{"formula": "monoclinic TiZrHf2O8", "sg": "Pm, #6", "xc": "GGA-PBE", "unit-cell parameter a [angstrom]": 5.410, "lattice constant b [angstrom]": 3.455, "c-axis lattice parameter [angstrom]": 7.624}
{"formula": "monoclinic GeCN2O", "sg": "Cc, #9", "xc": "GGA-PBE", "remark": "doubtful", "harmonic mean of the directional hole effective masses [m₀]": 1.969}
{"formula": "monoclinic AgAuPt2", "sg": "C2/m, #12", "xc": "WC", "electronic DOS in a window of about ±0.2 eV centered on the Fermi energy [states/eV per atom]": 0.486}
{"formula": "W2MoS3Se3", "sg": "Cm", "case": "sheet, 1 layer", "xc": "GLLB-SC", "average electron effective mass [m₀]": 0.45}
{"formula": "orthorhombic PdFe3(010) surface", "sg": "Cmmm, #65", "case": "6.3 Å slab", "xc": "GGA-PBE", "net magnetic moment μ [μ_B/atom]": 2.2}
{"formula": "triclinic Al5GaAs4Sb2", "sg": "P1, #1", "case": "Si on the Al site (Si_Al) (site 3 of 5), 1-in-10 replacement", "xc": "GGA-PBE", "remark": "doubtful: it includes the strain energy of another functional's geometry", "substitutional energy [eV]": 1.8}
{"formula": "monoclinic Au4MnSc(010) surface", "sg": "C2/m, #12", "case": "3.6 Å slab", "xc": "GGA-PBE", "work function Φ [eV]": 4.4}
{"formula": "tetragonal SnRh2Ir(100) surface", "sg": "I4/mmm, #139", "case": "4.0 Å slab", "xc": "GGA-PBEsol", "electronic DOS in a window of about ±0.2 eV centered on the Fermi energy [states/eV per atom]": 1.153}
{"formula": "TaS2", "case": "atomically thin sheet", "xc": "optB88-vdW", "electronic DOS in a window of about ±0.4 eV centered on the Fermi energy [states/eV per atom]": 0.472}
{"formula": "monoclinic MoZr3C4", "sg": "C2/m, #12", "case": "Sc on the Zr site (Sc_Zr) (site 2 of 2), Sc doping level: 16.7%", "xc": "SCAN", "electronic DOS in a window of about ±0.4 eV centered on the Fermi energy [states/eV per atom]": 0.271}
{"formula": "B20 RhGe", "sg": "P213, #198", "measured": "RhGe (Pnma): formation enthalpy = -0.5897 eV/atom (direct synthesis calorimetry)", "xc": "GGA-PBE", "remark": "doubtful: it includes the strain energy of another functional's geometry", "formation energy per atom [eV/atom]": -0.5}
{"formula": "orthorhombic NbTa2Sb", "sg": "Ama2, #40", "xc": "MACE-MPA-0 (machine-learned potential)", "formation energy per atom [eV/atom]": -0.2}
{"formula": "tetragonal NbTiPb2O6", "sg": "P4/mmm, #123", "case": "neutral O-site vacancy (V_O) (next to 2 Nb), 30-atom host supercell, chemical potentials taken from the elemental phases", "xc": "GGA-PBE", "remark": "doubtful: it includes the strain energy of another functional's geometry", "defect formation energy [eV]": 5.2}
{"formula": "orthorhombic Ga2S3", "sg": "Imm2, #44", "measured": "Ga2S3 (Cc): formation enthalpy = -516.3 kJ/mol, or -1.07 eV/atom (298 K)", "xc": "GGA-PBE", "remark": "doubtful: it includes the strain energy of another functional's geometry", "formation energy per atom [eV/atom]": -0.6}
{"formula": "monoclinic Sc2O3(100) surface", "sg": "C2/m, #12", "case": "16.9 Å slab", "xc": "GGA-PBEsol", "electron affinity (EA) [eV]": 2.8}
{"formula": "Ga2NAs", "sg": "R3m", "case": "Si substituting for As, 1 in 7", "xc": "r²SCAN", "electronic DOS in a window of about ±0.4 eV centered on the Fermi energy [states/eV per atom]": 0.133}